Computed values

According to r²SCAN, Cu7Se4 (Pnma, no. 62) has an average volume per atom of 17.3 Å³/atom.

According to r²SCAN, Ti8Ga5N4 (P-6m2, no. 187) has an average volume per atom of 13.2 Å³/atom.

According to r²SCAN, Re7CN2 (P-6m2, no. 187) has an average volume per atom of 11.8 Å³/atom.

According to r²SCAN, InGa3N4 (Pmn21) has an average volume per atom of 12.3 Å³/atom.

According to r²SCAN, LuZr2As3 (P-3m1, no. 164) has an average volume per atom of 21.1 Å³/atom.

At the r²SCAN level, Ni3Ga3Ge2 (R-3m, no. 166) shows an average volume per atom of 14.2 Å³/atom.

According to r2SCAN+rVV10, ScIn22MoSe30S6 (Cm, no. 8) has an average volume per atom of 24.9 Å³/atom.

According to r2SCAN+rVV10, KNi3In4 (R-3m) has an average volume per atom of 21.1 Å³/atom.

At the r²SCAN level, YBiO3 (P4/nmm, no. 129) shows an average volume per atom of 16.0 Å³/atom.

According to r²SCAN, LuYAl2O6 (Pmc2_1, no. 26) has an average volume per atom of 10.1 Å³/atom.

At the r²SCAN level, Rb2O2 (Immm, no. 71) shows an average volume per atom of 22.1 Å³/atom.

At the r2SCAN+rVV10 level, LaO (Cm, no. 8) shows an average volume per atom of 17.9 Å³/atom.

Experimentally, BaNdGaO4 (P212121) has a volume of 14.85 Å³/atom (diffraction). According to r2SCAN+U, BaNdGaO4 (P2_12_12_1, no. 19) has an average volume per atom of 14.8 Å³/atom.

According to r²SCAN, ErScS3 (Pnma, no. 62) has an average volume per atom of 20.9 Å³/atom.

According to r2SCANh, Ba12Mn23BeP24 (I222) has an average volume per atom of 21.8 Å³/atom.

According to vdW-DF3-opt2, BaSbTe2F (P2_1/m, no. 11) has an average volume per atom of 30.9 Å³/atom.